DFT results

Hf3SnO8 (space group P-4m2), at 12 GPa by HSE03 -> computed Eg 3.95 eV
tetragonal ZrTiS4 (space group P4/nbm, No. 125) by B3LYP -> computed Eg 1.57 eV
orthorhombic HfAl (space group Pmma, No. 51) by DFT-PBEsol -> computed Eg 0.00 eV
tetragonal Y3Si6N11 (space group P4bm, No. 100), -2.25% biaxial (110) strain at constant perpendicular cell length by DFT-PBEsol -> computed Eg 2.95 eV
tetragonal CdTeMoO6 (space group P-421m, No. 113) by HSE06@PBE (remark: doubtful: the k-points may have missed a band edge, or a crossing of bands) -> computed Eg 4.64 eV; vs experiment: band gap 3.59 eV (tetragonal)
trigonal WSSe (space group P-3m1, No. 164), ε_biax = +1.5% in the (0001) plane by DFT-PBE -> computed Eg 0.70 eV; vs experiment: WSSe (P3m1): optical gap 1.9 eV (film, 1 layer, 0 K, photoluminescence)
SrSnN2 (space group P4/nmm) by DFT-HSE06 -> computed Eg 1.50 eV
trigonal Al6PAs2Sb3 (space group P3m1, No. 156), ε_biax = +1.5% in the (0001) plane by DFT-PBEsol -> computed Eg 0.36 eV
PbZrO3 (space group Amm2), -3% biaxial strain in the (001) plane by vdW-DF -> computed Eg 2.88 eV
W2MoO9 (space group Cmmm), -4.5% biaxial strain in the (001) plane, other dimensions held by PW91 -> computed Eg 0.21 eV
spinel Lu2CdS4 by DFT (LDA) -> computed Eg 0.80 eV; vs experiment: band gap 2.5 eV (powder, 300 K, optical)
monoclinic ZrTiSe4 (space group P2/m, No. 10), ε_biax = +1% in the (100) plane by DFT-r2SCAN -> computed Eg 0.00 eV